compound	symmetry	case	measured	method	remark	volume per atom [Å³ per atom]
Sr3Mg2Li2As4	P-3m1	-	-	BEEF-vdW	-	25
Mn5Ge3	I4/mcm	-	-	PBEsol	-	12
4H-ZnS	P63mc	started as P63mc	volume 19.81 Å³/atom (4-layer polytype, diffraction)	r2SCAN	-	20
MgLa2VO6	R-3	-	-	r2SCAN	-	12
NaCl-type MgTe	-	-0.5% [001] uniaxial strain	unstrained MgTe (P63mc): volume 32.42 Å³/atom (diffraction)	r2SCAN	-	26
CsTaN2O8	C2/m	-	-	r2SCAN	-	14
PbSn4Se5	C2/m	(001) in-plane biaxial strain of +2.4%	-	GAM	-	32
BiPb2TaO6	I4/m	-	-	r2SCAN	-	15
Pb4CdS3Se2	R3m	-	-	HSE06	-	26
rock-salt YAs	-	-	volume 24.21 Å³/atom (diffraction)	HSE06	-	24
HfTiSiGe	P21/m	-	-	r2SCAN	-	16
HfRuIn5	P4/mmm	-	-	r2SCAN+rVV10	-	21
NiTaMo4	Cmmm	-	-	r2SCAN	-	15
Cu2PtAl3	P4/mmm	-	-	PBEsol	-	14
Mg2LaSi2	P4/mmm	-	-	PET-OMAD-S (machine-learned potential)	-	21
ZrHf2S	Cmcm	-	-	PBEsol	-	18
ZnCdO4	P21/c	-	-	PBEsol	-	11
Li4CuBr5	R3m	-1% [11-20] uniaxial strain	-	PET-MAD-S 1.6 (machine-learned potential)	-	24
ordered Al0.8Ga0.2N	I-4	-	-	r2SCAN	-	11
SnZn4Te5	R-3m	-	-	r2SCAN	-	25
Co3PdGe4	C2/m	-	-	SevenNet-0 (machine-learned potential)	-	14
PbCdSn2Te4	P2/m	-	-	PBEsol	-	31
Cr3Rh4	I4/mmm	+1.5% biaxial strain in the (001) plane	-	r2SCAN	-	13
CuV3O8	C2/m	-0.5% biaxial strain in the (010) plane	-	SevenNet-l3i5 (machine-learned potential)	-	13
Sc4CoCu3	P4/mmm	-	-	r2SCAN+rVV10	-	16
cubic antiperovskite Ca3GeO	Pm-3m	-	volume 21.14 Å³/atom (diffraction)	WC	-	20
EuHg	Pm-3m	-	volume 29.21 Å³/atom (diffraction)	r2SCAN	-	29
CrCl2	Cmc2_1	-	CrCl2 (Pnnm): volume 22.88 Å³/atom (diffraction)	SevenNet-0+D3(BJ) (machine-learned potential)	not the ground state	22
SrAuGa6	P4/mmm	-	-	optB88-vdW	-	21
zircon-type LuPO4	I41/amd	-	volume 11.45 Å³/atom (diffraction)	N12	-	11
Ga4Al3P2As5	Imm2	-	-	r2SCAN	-	22
Ti2MoAl	P4/mmm	-	-	HSE06	-	16